First-principles data

## SrMg2P2 (I4/mmm)
GGA-PBEsol results
hole mass (harmonic mean over directions): 0.453 m_e

## Ti3Zn (Pm-3m)
TPSS results
calculated band gap: 0.0 eV

## L21 FeCo2Al
MACE-MPA-0 (machine-learned potential) results
formation energy: -0.3 eV per atom
lab value: FeCo2Al (alloy, Pm-3m): formation enthalpy -0.2332 eV/atom (298 K, high-temperature direct synthesis calorimetry)

## NdSF (P4/nmm)
GGA-PBEsol results
largest spin moment on one atom: 2.873 μB

## SrLaNO (R3m)
r²SCAN results
mean electron effective mass: 0.61 electron masses

## K2InGaS4 (C2), 1 + 1 superlattice
r²SCAN results
hole mass (harmonic mean over directions): 1.031 m_e

## Ca2Sn4Se3S3 (P2/m), 1 + 1 superlattice
HSE results
mean electron effective mass: 0.21 electron masses

## ZrTiTa2V4Ge4 (Pmm2), 2 + 2 superlattice
GGA-PBEsol results
density of states within about 0.4 eV of the Fermi level: 0.529 states/eV per atom

## ScGaN2 (Pmc21)
HSE results
remark: doubtful: it includes the strain energy of another functional's geometry
formation energy: -1.2 eV per atom

## WB4 (Immm)
r2SCAN+rVV10 results
remark: doubtful: it includes the strain energy of another functional's geometry
formation energy: -0.1 eV per atom

## TaAs (I4_1md)
PET-OMat-S (machine-learned potential) results
volume: 18 Å³ per atom

## VPd2 (Immm)
vdW-DF-cx results
remark: doubtful: it includes the strain energy of another functional's geometry
formation energy: -0.3 eV per atom